{"compound": "BiGaSn", "space_group": "I4mm", "system": "(100)-plane biaxial strain: -0.5%", "method": "DFT (PBEsol)", "volume [Å3/atom]": 24.8}
{"compound": "MgO₄Ru", "space_group": "I4₁/a", "method": "SevenNet-0 (machine-learned potential)", "formation energy per atom [eV atom⁻¹]": -1.37}
{"compound": "BiIn₂", "space_group": "Fm3̄m", "method": "SCAN", "volume [Å3/atom]": 34.0}
{"compound": "CuGe₂SeTe₂", "space_group": "Imm2", "method": "PET-OMat-S (machine-learned potential)", "formation energy per atom [eV atom⁻¹]": -0.08}
{"compound": "NbTa₂W₅", "space_group": "Amm2", "method": "SOGGA", "density of electronic states g(E) within roughly 0.4 eV on either side of the Fermi level [states/eV per atom]": 0.519, "relative energy E_rel (reference: I4/mmm ordering) [meV per atom]": 3.502}
{"compound": "Au₇Fe", "space_group": "I4/mmm", "method": "r2SCAN meta-GGA", "magnetic moment [μ_B/atom]": 0.00}
{"compound": "Ca2CrSbO6", "space_group": "C2/m", "method": "MACE-MPA-0+D3(BJ) (machine-learned potential)", "remark": "without LO-TO splitting", "ω_max(Γ) [cm^-1]": 764}
{"compound": "Ni₃Se₄V", "space_group": "P4̄2m", "system": "(001)-plane biaxial strain: -1%", "method": "WC", "density of electronic states g(E) within roughly 0.2 eV on either side of the Fermi level [states/eV per atom]": 1.021}
{"compound": "AuLuPd₃", "space_group": "P1", "system": "44% unlike-species pairs, P1 ordering", "method": "HSE06 hybrid DFT", "calculated band gap [eV]": 0.00}
{"compound": "Sc3Ti2N4", "space_group": "R-3m", "system": "on the lattice of Sc3Zr2N4", "method": "r2SCAN meta-GGA", "calculated band gap [eV]": 0.00}
{"compound": "AlNV₂", "space_group": "P6₃/mmc", "method": "r2SCAN meta-GGA", "density of electronic states g(E) within roughly 0.2 eV on either side of the Fermi level [states/eV per atom]": 0.633}
{"compound": "barysilite-type O₇Pb₃Si₂", "method": "DFT (PBEsol)", "calculated band gap [eV]": 2.46}
{"compound": "CdP₂Sn chalcopyrite", "system": "(001)-plane biaxial strain: +3%", "method": "DFT (PBEsol)", "strain energy per atom [meV per atom]": 9.378, "mean in-plane stress σ_∥ (positive = tensile) [GPa]": 2.227}
{"compound": "Ga₂O₃", "space_group": "Pnma", "method": "r2SCANh", "calculated min. direct gap [eV]": 3.291, "measured": "Ga2O3 (β, C2/m): smallest direct gap 4.9 eV (ARPES)"}
{"compound": "Au₅Co", "space_group": "Cmmm", "system": "same cell size and shape as CoPt₅", "method": "LAK", "density of electronic states g(E) within roughly 0.2 eV on either side of the Fermi level [states/eV per atom]": 0.301, "spin polarisation near the Fermi level [%]": -19.74, "largest on-site spin moment [μ_B]": 1.941}
{"compound": "As₂EuLaPd₂", "space_group": "P3̄m1", "method": "DFT (PBEsol)", "volume [Å3/atom]": 21.4}
{"compound": "Zr3NbIn2C2", "space_group": "P3m1", "method": "DFT (PBEsol)", "C33 [GPa]": 234.6, "C44 [GPa]": 90.41, "Poisson's ratio from the Hill-averaged bulk and shear moduli": 0.238, "longitudinal sound velocity v_l (polycrystalline) [km/s]": 5.764, "S-wave velocity of the polycrystalline material [km/s]": 3.379, "Debye temperature from elastic constants [K]": 431.8}
{"compound": "alpha-quartz SiO2", "space_group": "P3221", "method": "DFT-LDA", "volume [Å3/atom]": 12.2, "measured": "volume 12.55 Å³/atom (diffraction)"}
{"compound": "FeSi2", "space_group": "Fm-3m", "system": "+1% biaxial strain in the (111) plane", "method": "r2SCAN meta-GGA", "volume [Å3/atom]": 12.8, "measured": "unstrained FeSi2 (P4/mmm): volume 12.88 Å³/atom (diffraction)"}
{"compound": "MnV5Cr2", "space_group": "I4/mmm", "method": "HSE06 hybrid DFT", "remark": "without LO-TO splitting", "ω_max(Γ) [cm^-1]": 344}
{"compound": "Hf3S4SeTe", "space_group": "P3m1", "method": "N12", "calculated band gap [eV]": 0.00}
{"compound": "Ag₂Br₄CsTl", "space_group": "I222", "method": "DFT (PBEsol)", "bulk modulus K [GPa]": 11}
{"compound": "TaPd2In", "space_group": "P4/mmm", "system": "on the lattice of ZrPd2In", "method": "HSE06 hybrid DFT", "calculated band gap [eV]": 0.00}
{"compound": "Mg2HgZnS4", "space_group": "R3m", "system": "R3m order with 10% unlike pairs", "method": "DFT-LDA", "remark": "doubtful: it includes the strain energy of another functional's geometry", "configurational energy relative to the ordered R3m structure containing 20% unlike pairs [meV per atom]": 2.034}
{"compound": "BiCl₆Cs", "space_group": "R3̄m", "method": "evGW@r2SCAN", "calculated min. direct gap [eV]": 4.073}
{"compound": "HgKS", "space_group": "C2/m", "method": "HSE06@PBE", "calculated min. direct gap [eV]": 1.852}
{"compound": "GeS₂Se₂W", "space_group": "P3̄m1", "method": "TM", "remark": "doubtful: it includes the strain energy of another functional's geometry", "formation energy per atom [eV atom⁻¹]": -0.35}
{"compound": "FeNb₄Ta₃", "space_group": "P4/mmm", "system": "NM calculation", "method": "r2SCAN meta-GGA", "remark": "doubtful: it includes the strain energy of another functional's geometry", "energy difference E − E(FM start) [meV per Fe atom]": 315.9}
{"compound": "Au₂GeMnSe₄", "space_group": "I4̄2m", "method": "HSE06 hybrid DFT", "density of electronic states g(E) within roughly 0.2 eV on either side of the Fermi level [states/eV per atom]": 0.009, "largest on-site spin moment [μ_B]": 4.575}
{"compound": "ScInS2", "space_group": "P63/mmc", "system": "-0.5% biaxial strain in the (10-10) plane", "method": "HSE06 hybrid DFT", "calculated min. direct gap [eV]": 2.192, "hole effective mass (harmonic mean over directions) [mₑ]": 0.287, "strain energy per atom [meV per atom]": 0.404, "mean in-plane stress σ_∥ (positive = tensile) [GPa]": -0.579}
{"compound": "GaLaPtSi", "space_group": "Cmcm", "method": "PET-OMat-S (machine-learned potential)", "volume [Å3/atom]": 20.9}
{"compound": "Al₅Co₂Mn", "space_group": "I4/mmm", "method": "PET-OMat-S (machine-learned potential)", "lowest zone-center optical phonon frequency (negative if imaginary) [cm^-1]": 147.6}